Simulation summary

## GaAsS₄ (I4̄)
GGA-PBEsol results
arithmetic mean of the Voigt and Reuss shear moduli: 13.66 GPa
E_Hill: 33.39 GPa
elastic tensor component C11: 36.67 GPa
elastic tensor component C12: 0.14 GPa
elastic tensor component C13: 22.00 GPa

## Y₃RuZn₃Ge₂ (P6̄2m)
r²SCAN results
atomic volume: 19.4 Å³/atom

## Sr₂BiSbO₂S₃ (P1̄), 80% unlike-species pairs, P1̄ ordering
r²SCAN results
orientationally averaged effective hole mass (harmonic average): 0.531 mₑ
total-energy difference E − E(ordered Cm): -0.076 meV per atom

## Fe3Co4Sn2 (P-3m1)
AM05+SOC results
density of electronic states g(E) within roughly 0.2 eV on either side of the Fermi level: 0.982 states/eV per atom
maximum site-projected spin moment: 2.836 μB
largest single-atom μ_orb (magnitude): 0.069 μB

## In3Au2Co2Sb3 (P3m1)
SCAN results
density of electronic states g(E) within roughly 0.2 eV on either side of the Fermi level: 0.538 states/eV per atom

## FeCo₄Pt₈ (C2/m), at p = 8 GPa
EAM (force field) results
atomic volume: 13.0 Å³/atom

## BiSbSe₂Te (P3m1)
r2SCAN+D3(BJ) results
compression modulus: 33 GPa
measured: BiSbSe2Te (alloy, R-3m): bulk modulus = 46.5 GPa (high-pressure X-ray diffraction)

## CaAt₂ (P3̄m1)
HSE06+D3 results
calculated smallest valence-to-conduction band gap at the same k-point: 3.910 eV
orientationally averaged effective hole mass (harmonic average): 0.626 mₑ

## HfTi3Co2Au2 (Cm), at 15 GPa
r²SCAN results
d_max from Au to its first coordination shell: 2.800 angstrom
volume strain εV: -8.112 %

## B1 SrO
MACE-MPA-0 (machine-learned potential) results
polycrystalline longitudinal sound velocity: 5.742 km/s
transverse wave speed cT in a polycrystalline solid: 3.397 km/s
Debye temperature (elastic): 431.1 K
measured: longitudinal speed of sound = 5.674 km/s (rock salt, single crystal, 300 K, Hill average from single-crystal constants, ultrasonic pulse), transverse speed of sound = 3.43 km/s (rock salt, polycrystal), Debye temperature = 446 K (rock salt, calorimetric, from very high temperature heat capacity)

## P (R3̄m), +2.4% [0001] uniaxial strain, lateral dimensions fixed
rVV10 results
E_strain: 0.952 meV per atom
uniaxial stress σ (positive in tension): 0.516 GPa

## Heusler NbCo₂Al (Fm3̄m), at p = 8 GPa
GGA-PBEsol results
atomic volume: 12.3 Å³/atom

## Mo₅Pd (Cmmm), at the lattice parameters of Nb₅Pd
r²SCAN results
nearest-neighbor distance averaged over all atoms: 2.777 angstrom
mean distance between the Mo site and its first-shell neighbors: 2.987 angstrom

## Mg₂Mo₄NiRh₅ (I4/mmm), biaxially strained by -2% in the (001) plane
r²SCAN results
strain component in the direction normal to (001): 2.015 %

## MoNb2C (Cmcm)
r²SCAN results
density of electronic states g(E) within roughly 0.2 eV on either side of the Fermi level: 0.573 states/eV per atom

## Mn₂Co₂PtNi₃ (C2/m)
HSE results
remark: not the ground state
density of electronic states g(E) within roughly 0.4 eV on either side of the Fermi level: 0.331 states/eV per atom
maximum site-projected spin moment: 4.047 μB

## VNi₃ (P6₃/mmc)
DFT-LDA results
atomic volume: 10.4 Å³/atom
measured: VNi3 (I4/mmm): volume = 11.31 Å³/atom (diffraction)

## La₄Ni₆Pt₂SiGe₇ (I4̄2m)
r²SCAN results
ΔHf: -0.79 eV/atom

## ZrTi2MoZn2 (Cmmm), -3% uniaxial strain along [001]
HSE results
density of electronic states g(E) within roughly 0.2 eV on either side of the Fermi level: 0.641 states/eV per atom
E_strain: 6.015 meV per atom
uniaxial stress σ (positive in tension): -4.079 GPa

## AgCu₂ (Cmcm)
r²SCAN results
density of electronic states g(E) within roughly 0.2 eV on either side of the Fermi level: 0.293 states/eV per atom

## Hf₂Pt₃Si₄ (P3̄m1)
PET-OMat-S (machine-learned potential) results
remark: without LO-TO splitting
top zone-centre optical mode: 319 cm^-1

## Nb2Fe3Pt3 (Pmmm)
MGGAC results
density of electronic states g(E) within roughly 0.2 eV on either side of the Fermi level: 0.527 states/eV per atom
near-EF spin polarization: -53.04 %
maximum site-projected spin moment: 2.825 μB

## Pb2SnZnS4 (Pm)
r²SCAN results
ΔHf: -0.59 eV/atom

## ZrSnPtSe₆ (P3m1), biaxially strained by +3% in the (0001) plane
HSE06+D3 results
lattice parameter a: 3.869 angstrom
unit-cell parameter c: 17.47 angstrom
theoretical density: 6.442 g/cc
nearest-neighbor distance averaged over all atoms: 2.651 angstrom
shortest Se nearest-neighbour distance: 2.535 angstrom
d_max from Se to its first coordination shell: 2.716 angstrom